First-principles data

| crystal | space group | case | theory | remark | result | measured |
|---|---|---|---|---|---|---|
| Sn2PbSi5 | Cmm2 | - | GFN1-xTB (tight binding) | without LO-TO splitting | top optical phonon 438 cm-1 | - |
| ordered GaAs0.5Sb0.5 | P-4m2 | at p = 2 GPa | HSE | - | calculated band gap 0.84 eV | GaAs0.5Sb0.5 (alloy, F-43m) at ambient pressure: band gap = 0.81 eV |
| Ge2TaZr | P4/mmm | - | GGA-PBEsol | - | energy of formation -0.37 eV/atom | - |
| Li2TaNbO6 | R3 | +1.6% biaxial strain in the (0001) plane | HSE06@PBE | - | calculated smallest direct gap 5.543 eV | - |
| 2H-Si0.5Ge0.5 | - | - | r²SCAN | - | volume 21.4 Å³/atom | - |
| beta-tin | I41/amd | (001) in-plane biaxial strain of +3% | GGA-PBEsol | - | density of states within about 0.2 eV of the Fermi level 0.492 states/eV per atom; mean Fermi velocity 12.74 10⁵ m/s; mean in-plane stress, positive in tension 2.988 GPa | - |
| GeWO5 | I4mm | - | GGA-PBEsol | doubtful: it includes the strain energy of another functional's geometry | energy of formation -1.75 eV/atom | - |
| Bi2SeSn2Te4 | Cm | - | PET-MAD-S 1.6 (machine-learned potential) | - | volume 34.6 Å³/atom | - |
| Se4TaW | P-6m2 | - | PBE+D3(BJ) | - | volume 20.6 Å³/atom | - |
| KLiO8I2 | R-3m | at 7.5 GPa | GGA-PBEsol | - | lattice constant a 5.450 Å; lattice constant c 18.42 Å; density 4.499 g/cm³; mean distance to the nearest neighbour 1.871 Å; shortest distance from Li to its first shell of neighbours 2.219 Å; longest distance from Li to its first shell of neighbours 2.219 Å | - |
| alpha-cesium chloride | Pm-3m | (001) in-plane biaxial strain of +0.5% | DFT-LDA | - | calculated band gap 4.97 eV | unstrained CsCl (Pm-3m): band gap = 8.2 eV |
| α-Zr | P63/mmc | - | AM05 | - | density of states within about 0.2 eV of the Fermi level 1.038 states/eV per atom; mean Fermi velocity 3.233 10⁵ m/s | - |
| strontium aluminum niobate | I4/m | - | revTPSS | - | volume 12.1 Å³/atom | - |
| α-germanium(IV) nitride | - | - | GGA-PBEsol | doubtful | hole mass (harmonic mean over directions) 1.354 m_e | - |
| FeI3O9 | P63 | - | DFT-LDA | not the ground state; doubtful: it relaxed to a cell whose proportions differ from the given one's by over 8% | calculated band gap 0.39 eV | optical gap = 2.1 eV (taken as an indirect gap, at an unstated temperature, by optical absorption) |
| Li3Se2TaTe2 | Cmm2 | - | MACE-MPA-0 (machine-learned potential) | - | volume 33.8 Å³/atom | - |